Lattice constant a, by material and method

CdI2-type MgI2 (P-3m1)
- calculated, r²SCAN: 4.186 Å
- calculated, HSE: 4.176 Å
- calculated, LAK: 4.223 Å
- calculated, r²SCAN-L: 4.164 Å
- calculated, PBE0: 4.177 Å
- calculated, r²SCAN+D4: 4.165 Å
- calculated, r²SCAN+D3(BJ): 4.149 Å
- calculated, GGA-PBE: 4.207 Å
- lab: 4.14 Å (CdI2 type)
- lab: 4.157 Å (CdI2 type)

Y2LiSi2 (P4/mbm)
- calculated, r²SCAN: 7.152 Å
- lab: 7.105 Å (X-ray diffraction)

tetragonal TlInSe2 (I4/mcm)
- calculated, GGA-PBEsol: 7.987 Å
- calculated, B3LYP: 8.506 Å
- calculated, HSE: 8.209 Å
- calculated, vdW-DF2: 8.527 Å
- calculated, r²SCAN: 8.177 Å
- calculated, GGA-PBE: 8.275 Å
- calculated, PBE0: 8.198 Å
- calculated, LDA: 7.86 Å
- lab: 8.064 Å (diffraction)

2H-MoTe2 (P63/mmc)
- calculated, rev-vdW-DF2: 3.534 Å
- calculated, rVV10: 3.598 Å
- calculated, r²SCAN+rVV10: 3.546 Å
- lab: 3.521 Å (2H, XRD)
- lab: 3.519 Å (2H, slightly Te-deficient, MoTe2-x with x 0.01 to 0.1)

NdPtSn (P-62m)
- calculated, GGA-PBE: 7.629 Å
- lab: 7.535 Å (Guinier X-ray powder diffraction)

ThSi2-type BaGe2
- calculated, PBE0: 4.807 Å
- calculated, LDA: 4.668 Å
- calculated, AM05: 4.734 Å
- calculated, GGA-PBEsol: 4.732 Å
- calculated, BLYP: 4.948 Å
- calculated, HSE: 4.78 Å
- calculated, GGA-PBE: 4.812 Å
- calculated, r²SCAN: 4.797 Å
- lab: 4.755 Å (alpha-ThSi2 type, high-pressure phase, X-ray diffraction)
- lab: 4.769 Å

PrCoSi (P4/nmm)
- calculated, GGA-PBEsol: 3.936 Å
- lab: 4.035 Å (PbFCl type)

Ruddlesden-Popper Eu3Ti2O7
- calculated, PBE+U: 3.94 Å
- lab: 3.899 Å (Sr3Ti2O7 type)

KCu4Se3 (P4/mmm)
- calculated, r²SCAN: 3.969 Å
- calculated, GGA-PBEsol: 3.932 Å
- lab: 4.019 Å
- lab: 4.018 Å

BeRh (Pm-3m)
- calculated, GGA-PBEsol: 2.754 Å
- lab: 2.739 Å (CsCl type, X-ray diffraction)
- lab: 2.74 Å (B2)

LiBeP (P4/nmm)
- calculated, GGA-PBE: 3.605 Å
- calculated, GGA-PBEsol: 3.584 Å
- lab: 3.617 Å

rock-salt NaCl (Fm-3m)
- calculated, PBE0: 5.649 Å
- calculated, r²SCAN+D4: 5.589 Å
- calculated, LDA: 5.463 Å
- calculated, vdW-DF-cx: 5.656 Å
- calculated, HSE: 5.654 Å
- calculated, GGA-PBE: 5.693 Å
- calculated, r²SCAN: 5.586 Å
- calculated, rev-vdW-DF2: 5.62 Å
- lab: 5.64 Å (cubic)
- lab: 5.64 Å
- lab: 5.63 Å (X-ray diffraction)

Bi2O2Te (I4/mmm)
- calculated, r²SCAN: 3.992 Å
- calculated, HSE: 3.968 Å
- calculated, GGA-PBE: 4.021 Å
- calculated, LDA: 3.942 Å
- calculated, GGA-PBEsol: 3.968 Å
- lab: 3.98 Å (tetragonal layered)

YAuSi (P63mc)
- calculated, GGA-PBEsol: 4.249 Å
- calculated, r²SCAN: 4.254 Å
- lab: 4.288 Å (single crystal, single-crystal diffractometry)

C14 Be2W
- calculated, r²SCAN: 4.441 Å
- lab: 4.449 Å (hexagonal)

Sr3BPO3 (P63/mmc)
- calculated, GGA-PBEsol: 5.232 Å
- calculated, r²SCAN: 5.262 Å
- lab: 5.259 Å (diffraction)